DFT results

[GGA-PBEsol] monoclinic GaAlAs₂ (No. 8), Ge substituting for As (site 4 of 4), biaxially strained by -0.8% in (100) (hexagonal {0001}), doped at 1 in 16: a = 14.98 Å, lattice constant b = 3.983 Å, c-axis length = 6.884 Å, average distance from the impurity site to the 4 nearest atoms = 2.445 Å, change in cell volume per atom = 0.478 %
[GGA-PBEsol] monoclinic SnSi₄ (No. 8): a = 6.912 Å, lattice constant b = 4.002 Å, c-axis length = 16.54 Å
[HSE] InGaSSe, Pb substituting for In in a sheet, 1 in 9: theoretical width of the largest electronic gap close to EF = 1.351 eV, theoretical energy separation between the highest filled and lowest empty states = 0.629 eV, largest single-site spin moment (m_max) = 0.192 μ_B
[GGA-PBEsol] rhombohedral CdZnSeTe (No. 160), In substituting for Cd, on 1 of 7 sublattice sites: substitution energy = 1.0 eV
[GGA-PBE] niobium metal (Nb), (110) surface slab, about 9 Å thick, with titanium in place of the outermost niobium: spin polarisation near the Fermi level = 10.58 %, largest single-site spin moment (m_max) = 0.697 μ_B
[rev-vdW-DF2] monoclinic HfPtS₂Te₂ (No. 6), Se substituting for S (next to 1 Hf and 2 Pt), on 1 of 8 sublattice sites: density of electronic states g(E) within roughly 0.4 eV on either side of the Fermi level = 0.241 states/eV per atom
[r²SCAN] trigonal In₃P₂As (No. 156), neutral P vacancy (site 1 of 2), 24-atom supercell: mean outward NN displacement Δr around the defect = -0.192 Å, maximum atomic displacement in the host lattice = 0.676 Å
[SevenNet-0 (machine-learned potential)] chalcopyrite beryllium silicon nitride: cell volume per atom = 8 Å^3/atom [observed: BeSiN2 (Pna21): volume = 8.36 Å³/atom (diffraction)]
[r²SCAN] Nb2V2CN3 (Cm): density of electronic states g(E) within roughly 0.2 eV on either side of the Fermi level = 0.431 states/eV per atom
[r2SCAN+D3(BJ)] monoclinic ZrPt₂Se₃Te₃ (No. 8): density of electronic states g(E) within roughly 0.2 eV on either side of the Fermi level = 0.165 states/eV per atom
[GGA-PBEsol] MnBiSe2I (C2/m): magnetic moment per atom = 1.0 μB/atom
[LDA] layered LiCoO2 (R-3m), (11-20) surface, 5.7 Å film: electron work function = 4.2 eV [observed: LiCoO2 (R-3m): work function = 4.36 eV (p-type)]
[GGA-PBE] tetragonal ScZrCu₂Si₄ (No. 99): a = 3.732 Å, c-axis length = 8.986 Å, crystallographic density Dx = 4.984 g cm⁻³, mean NN distance = 2.553 Å, mean interatomic distance between scandium and its 12 nearest neighbouring atoms = 2.872 Å
[r²SCAN] trigonal aluminium oxide (Al₂O₃) (No. 152), (0001) face, 5.5-Å-thick slab (remark: doubtful: it includes the strain energy of another functional's geometry): specific surface energy = 1.6 J/m² [observed: Al2O3 (phase not stated): mean surface energy = 0.905 J/m² (face)]
[GGA-PBE] (101̄0)-oriented vanadium aluminium carbide MAX phase surface (No. 194), 10.1-Å-thick slab: specific surface energy = 3.0 J/m²
[r²SCAN] monoclinic Mg₂SnSiN₄ (No. 7), neutral Mg self-interstitial, supercell size: 32 atoms, reference: pure elements: energy of formation = 3.5 eV